Simulation summary

We ran PBEsol on Mg2Sn2Sr [I4/mmm, No. 139] and found that its bulk modulus B is 42 GPa.
We ran LDA on F2Xe [I4/mmm, No. 139] (pressurized to 4 GPa) (remark: without LO-TO splitting) and found that its highest optical phonon frequency at Γ is 506 cm^-1.
When Ba2Cu2Cd2S5 [C2/m] (+1% uniaxial strain along [001]) is calculated with r²SCAN, the calculated E_g (direct) is 1.490 eV. Experiment gives unstrained Ba2Cu2Cd2S5 (C2/m) a band gap of 2.21 eV (UV-vis diffuse reflectance).
When AgAu2In2Sn [P-4m2, No. 115] (biaxially strained by -2.25% in the (001) plane) is calculated with HSE06, the lowest optical phonon frequency at Γ (imaginary shown as negative) is 41.71 cm^-1.
We ran PBEsol on As4Ba2Mn3O2Ti [Fmmm, No. 69] (remark: not the ground state) and found that its calculated E_gap is 0.00 eV.
We ran r²SCAN on CoNi3Si8 [Pm-3m, No. 221] ([110] axis strained uniaxially by -2.25%) and found that its room-temperature resistivity is 7.5 micro-ohm cm.
We ran HSE06 on S5TeZn6 [Cm, No. 8] ([010] axis strained uniaxially by +2%) and found that its a is 20.22 angstrom, its lattice parameter b is 4.004 angstrom, its length of lattice vector c is 6.740 angstrom, its volumetric mass density is 4.372 g cm⁻³, its average nearest-neighbor distance is 2.370 angstrom and its min. Zn–1NN distance is 2.321 angstrom.
When AgCo2Sc [P4/mmm, No. 123] is calculated with LDA, the DOS within ~0.2 eV of E_F is 1.050 states/eV per atom, the mean Fermi speed is 2.248 10⁵ m/s, the spin polarisation of the electronic states near the Fermi level is -77.57 % and the maximum local spin moment is 0.927 Bohr magnetons.
We ran PBEsol on RhY3Zn2 [P4/mmm, No. 123] and found that its bulk modulus B is 80 GPa.
We ran RS-DDH on BaMgSe4Zr [P4/nbm, No. 125] and found that its calculated E_gap is 3.83 eV.
When ordered Sc0.6Ga0.4N [C2/m, No. 12] is calculated with HISS, the calculated E_g (direct) is 3.256 eV.
We ran r2SCAN+D3(BJ) on AcO6ScTe [P312, No. 149] and found that its lowest optical phonon frequency at Γ (imaginary shown as negative) is 90.70 cm^-1, its average ε_∞ is 3.613, its mean long-wavelength refractive index is 1.901 and its Δn (n_e − n_o) is -0.097.